First-principles data

ordered Sn₀.₅Ge₀.₅O₂ (001) surface in P4̄2₁m, film thickness 6.1 Å by DFT (PBE) => calculated energy gap 1.4 eV
monoclinic GaAlO₃ (100) surface in C2/m, film thickness 17.5 Å by HSE06@PBE => electron affinity 3.2 eV
Ca₂In₂O₅ in Ima2, Hg atom occupying an In lattice site (4-fold site), 1 in every 8 substituted by DFT (PBEsol) (remark: doubtful: the moment doesn't fit the electron count, so bands are partly filled on this k-mesh) => net spin magnetization integrated over the cell 0.555 μB, largest single-site spin moment (m_max) 0.062 μB
B-Ta2O5 in C2/c, neutral Ta vacancy, 28-atom cell by TPSS => net spin magnetization integrated over the cell 1 μB, largest single-site spin moment (m_max) 0.351 μB
AgCuAu2Sn2 in Immm by PET-OMat-S (machine-learned potential) (remark: without LO-TO splitting) => ω_max(Γ) 150 cm-1
PtBi₂ (100) surface in I4/mmm, film thickness 6.8 Å by DFT (PBE) => work function 4.2 eV
Y3Sb2P in Immm by DFT (PBEsol) => calculated density 5.688 g/cc, mean distance to the closest neighbouring atom 2.912 Å, cell parameter a 4.153 Å, unit-cell edge length b 5.978 Å, cell length c 12.73 Å, average distance between Sb and its 6 nearest neighbours 3.028 Å
TiAu₄ (110) surface in I4/m, film thickness 9.1 Å by WC => work function 5.0 eV
CoPd in R-3m by DFT-LDA => density of electronic states g(E) within roughly 0.2 eV on either side of the Fermi level 1.122 states/eV per atom, average Fermi velocity 3.450 10⁵ m/s, degree of spin polarisation around EF -75.26 %, largest single-site spin moment (m_max) 1.825 μB; vs experiment: Co0.5Pd0.5 (alloy, Fm-3m): ordered moment = 1.97 μB (for Co, magnetic diffuse neutron scattering)
NiCu₂ in Fm3̄m, Co atom occupying a Ni lattice site, 1 in every 8 substituted by DFT-LDA => substitution energy 0.7 eV
CoPdNi (110) surface in I4mm, film thickness 3.7 Å by DFT (PBE) => density of electronic states g(E) within roughly 0.2 eV on either side of the Fermi level 1.343 states/eV per atom, degree of spin polarisation around EF -74.16 %, largest single-site spin moment (m_max) 2.005 μB
MnFeCo₂Ni₄ in Pmm2 by DFT (PBEsol) => cell parameter a 3.494 Å, unit-cell edge length b 3.502 Å, cell length c 6.980 Å
SnCN₂H₅I₃ in Amm2 by DFT-LDA => V/N 19 Å³ per atom; vs experiment: volume = 21.13 Å³/atom (340 K, diffraction)
G-phase Ti₆Ni₁₆Ge₇, Mn atom occupying a Ti lattice site, 1 in every 6 substituted by DFT (PBEsol) => cell parameter a 11.24 Å, ⟨d⟩ from the doped site to its 17 NNs 2.905 Å, relative variation of the volume per atom -0.348 %
K₂PdCl₄ in P4/mmm by HSE06@PBE (remark: doubtful) => calculated largest eigenvalue gap in the neighborhood of the Fermi level 2.988 eV; vs experiment: optical gap = 1.83 eV (single crystal, 8 K, optical absorption)
cubic TaC (110) surface, film thickness 11.0 Å by r2SCAN meta-GGA => surface energy 3.5 J m-2; vs experiment: TaC (phase not stated): mean surface energy = 1.29 J/m² (1373 K)